compound; symmetry; functional; volume [Å3/atom]; measured
vacancy-ordered double perovskite Rb2SnBr6; Fm-3m; r2SCAN; 35; -
CsCuO2; Cmcm, orthorhombic; PBEsol+D3(BJ); 21; volume = 21.59 Å³/atom (diffraction)